DFT results

Measurements on Os (P63/mmc) at ambient pressure find a volume of 13.98 Å³/atom (diffraction). hexagonal close-packed osmium (at a pressure of 7.5 GPa) was studied in PBEsol, where its cell volume per atom equals 13.7 Å³ per atom. Within PBE+U, K₂Fe₆O₇ (potassium iron oxide) [Pnnm] is found to have a cell volume per atom of 14.3 Å³ per atom.